Calculated properties

[LDA+SOC] Mg2PtAg (P4/mmm): density of states within about 0.2 eV of the Fermi level = 0.353 states/eV per atom, mean Fermi velocity = 7.624 10⁵ m/s
[MS-PBEl] SnCd3Se4 (Pm-3m): formation energy = -0.4 eV per atom
[DFT-HSE06] Ti2Te (I4/mmm): volume = 18 Å³ per atom
[MACE-MPA-0 (machine-learned potential)] strontium titanate (R-3): volume = 14 Å³ per atom; vs experimental value: SrTiO3 (Pm-3m): volume = 11.85 Å³/atom (diffraction)
[r2SCAN+D3(BJ)] MgTl2Se4 (R-3m): computed smallest direct gap = 0.226 eV
[DFT-HSE06] Zn2RuGe (P63/mmc): lowest optical phonon at the zone centre (negative if imaginary) = 82.70 cm⁻¹
[N12] ordered Cd0.2Hg0.8Se (I-4): lowest optical phonon at the zone centre (negative if imaginary) = 25.50 cm⁻¹
[DFT-r2SCAN] Ruddlesden-Popper Ba2SnO4 (I4/mmm), -0.8% biaxial strain in the (001) plane: lattice constant a = 4.125 Å, lattice constant c = 13.39 Å, density = 6.665 g/cm³, mean distance to the nearest neighbour = 2.236 Å, shortest distance from O to its first shell of neighbours = 2.063 Å, longest distance from O to its first shell of neighbours = 2.076 Å; vs experimental value: Ba2SnO4 (I4/mmm): density = 6.4 g/cm³ (nanostructure, experimental, nanocrystalline powder, hydrostatic in toluene); unstrained Ba2SnO4 (K2MgF4 type, I4/mmm): a = 4.14, c = 13.295 Å
[DFT-PBEsol] Zn6S2TeSe3 (P1), uniaxial [001] strain of +0.75%: energy relative to the unstrained cell = 0.310 meV/atom, uniaxial stress, positive in tension = 0.605 GPa
[WC] YAlC (Cmcm): density of states within about 0.2 eV of the Fermi level = 0.138 states/eV per atom
[DFT-PBEsol] TiVSi (P4/nmm), +1% uniaxial strain along [100]: lowest optical phonon at the zone centre (negative if imaginary) = 163.9 cm⁻¹
[DFT (LDA)] In2Au2TeSe3 (P1): electron effective mass = 0.61 electron masses
[SevenNet-l3i5 (machine-learned potential)] Sn2CaO5 (C2/c): formation energy = -1.9 eV per atom
[MACE-MPA-0 (machine-learned potential)] InSc2Y3N6 (C2/m): volume = 13 Å³ per atom
[DFT-PBEsol] Ga2AlIn2P4As (Cm) (remark: doubtful): static dielectric constant = 13
[r2SCAN+rVV10] NaSnBr3 (Cmc21), +0.5% biaxial strain in the (010) plane: lowest optical phonon at the zone centre (negative if imaginary) = 29.68 cm⁻¹
[DFT-r2SCAN] GaAlIn2Se4 (I-42m): volume = 26 Å³ per atom
[TM] Cu7Si (Fm-3m): density of states within about 0.2 eV of the Fermi level = 0.274 states/eV per atom
[evGW0@r2SCAN] Sn2SrBaS4 (P2/m): computed band gap = 1.8 eV
[DFT-PBEsol] NiAuSb (F-43m): volume = 18 Å³ per atom
[DFT-PBEsol] AlGa3As2Sb2 (Pmm2): shear modulus (Hill average) = 33.50 GPa, Young's modulus (Hill average) = 84.50 GPa, Poisson's ratio (Hill average) = 0.261, Vickers hardness (empirical estimate) = 5.058 GPa, longitudinal speed of sound in a polycrystal = 4.508 km/s, transverse speed of sound in a polycrystal = 2.563 km/s
[DFT-PBEsol] LiNa2SbSe4 (I-4), lattice fixed to that of Na2LiPSe4: lowest optical phonon at the zone centre (negative if imaginary) = -35.45 cm⁻¹
[DFT-r2SCAN] SiGe4C (P3m1): lattice constant a = 3.749 Å, lattice constant c = 9.234 Å, density = 4.885 g/cm³, mean distance to the nearest neighbour = 2.208 Å, shortest distance from Si to its first shell of neighbours = 2.331 Å, longest distance from Si to its first shell of neighbours = 2.407 Å
[DFT-HSE06] B5N4Sb (Imm2): computed band gap = 0.0 eV